Computed values

At the vdW-DF2 level, NaInTe2 [R-3m] shows a volume of 34 Å^3/atom. In the lab, NaInTe2 (I4/mcm) shows a volume of 31.53 Å³/atom (diffraction).

At the DFT-HSE06 level, Ag1 Co2 Ga2 [P3̄m1] (remark: doubtful) shows a min. optical phonon freq. at Γ (imag. as negative) of 79.29 cm-1.

At the DFT-PBEsol level, Ge2 Pb1 Si5 [P3m1] shows a bulk modulus of 72 GPa.

According to HSEsol, Ca3 Ga1 O1 [Pm3̄m] (under biaxial strain of +0.8% in the (001) plane) (remark: doubtful: the k-mesh, or the interpolation on it, may be too coarse; without LO-TO splitting) has an ω_max(Γ) of 313 cm-1.